Computed values

PbI2(0001) (P63mc) [4H polytype]/Ag3PSe4(010) (Pmn21) heterostructure by r²SCAN+rVV10 with HSE06 band edges → valence offset (film less substrate) -0.820 eV, conduction offset (film less substrate) 0.0506 eV
PtAl(110) (P213)/BAs(110) (F-43m) by r²SCAN+rVV10 (remark: this method failed a lab check: work of separation) → work of separation 2.31 J/m²
CuAl(11-2) (C2/m)/NaBr(100) (Fm-3m) by r²SCAN+rVV10 with HSE06 band edges (remark: this method failed a lab check: a barrier's change between two metals on one substrate) → electron barrier 1.83 eV, hole barrier 3.51 eV
LiI(100) (Fm-3m)/BaAgSb(10-10) (P63/mmc) heterostructure by r²SCAN+rVV10 with HSE06 band edges → valence offset (film less substrate) -2.99 eV, conduction offset (film less substrate) 1.62 eV
Tl2Ge2O7 [Imma] by an estimate of the branch point (r²SCAN) → height of the branch point above the valence-band top 2.15 eV
Cs1 Nb2 O8 Rb2 Y1 [P-3m1], (0001) slab by DFT-r2SCAN → surface energy 0.37 J/m²
TiN(100) (Fm-3m)/ScF3(100) (Pm-3m) by r²SCAN+rVV10 with HSE06 band edges (remark: this method failed a lab check: a barrier's change between two metals on one substrate) → electron barrier 1.05 eV, hole barrier 7.75 eV
amorphous Mg2Ta2O7 on 4H-SiC by r²SCAN with hybrid band edges (remark: a learned potential made the glass; this method failed a lab check: barrier for electrons) → electron barrier 0.612 eV
TiN(100) (Fm-3m)/CdF2(110) (Fm-3m) by r²SCAN+rVV10 with HSE06 band edges (remark: this method failed a lab check: a barrier's change between two metals on one substrate) → electron barrier 0.136 eV, hole barrier 5.09 eV
BaSnO3/BaZrO3 heterojunction, coherently strained to (001)-oriented LaYO3 by a dielectric-dependent hybrid with spin–orbit coupling → hole barrier from the first layer into the second -0.0705 eV, calculated first layer's gap 2.45 eV, calculated second layer's gap 5.10 eV
monolayer TiS3 on IrO2(110) by r²SCAN+rVV10 (remark: the sheet didn't stay whole) → unrelaxed work of separation 1.27 J/m², spacing 1.99 Å, work function of the contact 6.00 eV, change of vacuum level on adding the sheet -1.15 eV
BN(0001) (P63/mmc)/AlInAs2(100) (P-4m2) [zincblende (110)] heterostructure by r²SCAN+rVV10 with HSE06 band edges → valence offset (film less substrate) -1.33 eV, conduction offset (film less substrate) 2.78 eV
Ag(100) (Fm-3m)/TmIn3(100) (Pm-3m) by r²SCAN+rVV10 → work of separation 1.90 J/m², shortest distance across 2.79 Å, contact potential 0.721 eV
Pd2Si(10-10) (P-62m)/SnO2(110) (P42/mnm), lattice match 2 by r²SCAN+rVV10 → shortest distance across 1.68 Å, interface dipole -1.12 eV
As1 C1 V3 [Cmcm], compare: mixture by DFT (LDA) → volume in LDA 11.44 Å³ per atom, formation energy in LDA -0.608 eV per atom; vs expt.: volume 12.21 Å³/atom (diffraction)
Si0.25Ge0.75/Si0.375Ge0.625 heterojunction, coherently strained to (001)-oriented Si0.75Ge0.25 by HSE06 with spin–orbit coupling → electron barrier from the first layer into the second -0.0465 eV, hole barrier from the first layer into the second 0.133 eV, calculated first layer's gap 0.728 eV, calculated second layer's gap 0.814 eV